Calculated properties

Lu3O4I (space group P4/mmm, No. 123) / r2SCAN / volume per atom: 17.0 Å³ per atom
RuLiGe (space group Pnma, No. 62) / r2SCAN / density: 6.99 g/cm3 / energy above the lowest-energy combination of other phases: 8 meV atom⁻¹ / cohesion energy: 4.23 eV per atom / N(E_F): 0.42 per eV per atom
ZnMg2LaN3 (space group P63/mmc, No. 194) / r2SCAN / formation energy: -0.86 eV per atom
NH4Cl5 (space group Imm2, No. 44) / r²SCAN+D4 / magnetic moment: 0.00 μ_B/atom
In8CuZr2 (space group P4/mmm, No. 123), non-spin-polarized / r2SCAN / shear modulus: 30 GPa / modulus of elasticity in tension: 80 GPa
MoFeO4Cl (space group P4/nmm, No. 129) / PBE / formation energy: -1.59 eV per atom
CuBiOI2 (space group P4/nmm, No. 129) / r²SCAN+rVV10 / calculated bandgap energy: 0.24 eV
PtLiSi (space group P4/nmm, No. 129) / PBE / formation energy: -0.56 eV per atom
ordered Ba2.5Sr0.5O5C (space group P2/c, No. 13) / r2SCAN / magnetic moment: 0.00 μ_B/atom
Ni2NaSe2 (space group I4/mmm, No. 139) / r2SCAN / volume per atom: 18.4 Å³ per atom
Zn7Ag2Ca9 (space group P2/m, No. 10) / r2SCAN / volume per atom: 28.4 Å³ per atom
spinel CdY2Se4 / r²SCAN+rVV10 / shear modulus: 19 GPa / modulus of elasticity in tension: 51 GPa
VPN3 (space group C2/c, No. 15) / r2SCAN (remark: the magnetic order is undecided) / maximum magnetic moment on an individual atom: 0.97 μ_B / magnetization: 0.25 T / absolute spin polarisation at the Fermi level: 100 % / energy gain of the FM state over the most stable alternative spin configuration: 3 meV per magnetic atom
Mg2MnCu3 (space group R3m) / r2SCAN / maximum magnetic moment on an individual atom: 4.25 μ_B / magnetization: 0.54 T / absolute spin polarisation at the Fermi level: 8 % / energy gain of the FM state over the most stable alternative spin configuration: 49.8 meV per magnetic atom
MoNaO2 (space group R-3m, No. 166) / r²SCAN+rVV10 / formation energy: -1.87 eV per atom
Mn4WN5 (space group P63/mmc) / r2SCAN / formation energy: -0.59 eV per atom
Na2SiN2 (space group Ibam, No. 72) / HSE06 / calculated lowest direct bandgap: 3.99 eV
Cr3KAs3 (space group P21/m, No. 11) / r2SCAN / density: 4.30 g/cm3 / cohesion energy: 3.13 eV per atom / N(E_F): 0.21 per eV per atom
Li3As (space group P63/mmc, No. 194) / r2SCAN / density: 2.49 g/cm3 / energy above the lowest-energy combination of other phases: -115 meV atom⁻¹ / cohesion energy: 2.72 eV per atom; vs observed: density 2.42 g/cm³ (hexagonal, calculated from crystal structure)
TlC8F (space group P3) / r²SCAN+rVV10 / formation energy: -0.34 eV per atom
Sr3AsN (space group Pnma, No. 62) / PBE / magnetic moment: 0.00 μ_B/atom
K2AgNbS4 (space group I-4) / HSE06 / calculated bandgap energy: 1.84 eV
VAsO4 (space group I41md, No. 109) / r²SCAN+U / magnetic moment: 0.00 μ_B/atom
CrO2H2 (space group I4122, No. 98), start: HSE06 / spin-polarised G₀W₀@HSE06 / energy of the lowest unoccupied d state relative to the CBM (G0W0 on HSE06): 1.69 eV
Fe5Li4Rb10O20 (space group Cmc21, No. 36) / r²SCAN+U / calculated bandgap energy: 0.79 eV
ordered AgIn0.5Ga0.5Te2 (space group I-4, No. 82) / HSE06 / calculated bandgap energy: 1.08 eV; vs observed: AgIn0.5Ga0.5Te2 (alloy, I-42d): band gap 1.12 eV (film, 295 K, optical absorption edge)
IrReSi2 (space group P21, No. 4) / r²SCAN+rVV10 / density: 13.29 g/cm3 / energy above the lowest-energy combination of other phases: 101 meV atom⁻¹ / cohesion energy: 6.74 eV per atom
Ag5Ge2Cl9 (space group P-1) / r2SCAN / density: 4.35 g/cm3 / energy above the lowest-energy combination of other phases: 76 meV atom⁻¹ / cohesion energy: 2.78 eV per atom
BeSiN2 (space group Pmc21, No. 26) / AFQMC on cohesion (against r²SCAN) / auxiliary-field quantum Monte Carlo correction to the cohesive energy: 0.00 eV per atom
BeLiAs (space group P4/nmm, No. 129) / r2SCAN / high-frequency dielectric constant ε_∞ (r2SCAN): 8.10
ScZn3RbS5 (space group R3m, No. 160) / HSEsol / formation energy: -1.35 eV per atom
PtNiCo4 (space group P-6, No. 174), transition: Curie / PBE force theorem, mean field / MFA Curie temperature from force-theorem J_ij: 1593 K